Calculated properties

1. V3O5 (P2/c): r2SCAN+U, with PBEsol+U's ε∞ εs 20.6
2. VAl2O5 (No. 63): r2SCAN+U, with HSE06's ε∞ εs 17.2
3. NbLaNaKO5 (No. 129): DFT-HSE06 εs 14.2
4. ZrSi2O6 (No. 15): DFT-HSE06 εs 7.2
5. Al2Ge2O7 (C2/c): DFT-r2SCAN εs 7.4
6. CdGaSbTe (R3m): DFT-HSE06 εs 13.5
7. ordered Zr0.75Ti0.25O2 (No. 1): r2SCANh εs 22.2
8. ilmenite-type magnesium metagermanate: r2SCANh εs 10.0; vs measured: MgGeO3 (Pbca): static permittivity = 6.8 (polycrystal, microwave dielectric measurement)
9. K3V5O14 (potassium pentavanadate) (No. 157): r2SCANh εs 17.3
10. wurtzite zinc telluride: HSEsol εs 9.6; vs measured: ZnTe (zincblende, F-43m): static permittivity = 10.4
11. CdLu2O4 (No. 227): r2SCAN0 εs 12.1
12. ordered In0.25Al0.75N (No. 8): DFT-r2SCAN εs 9.1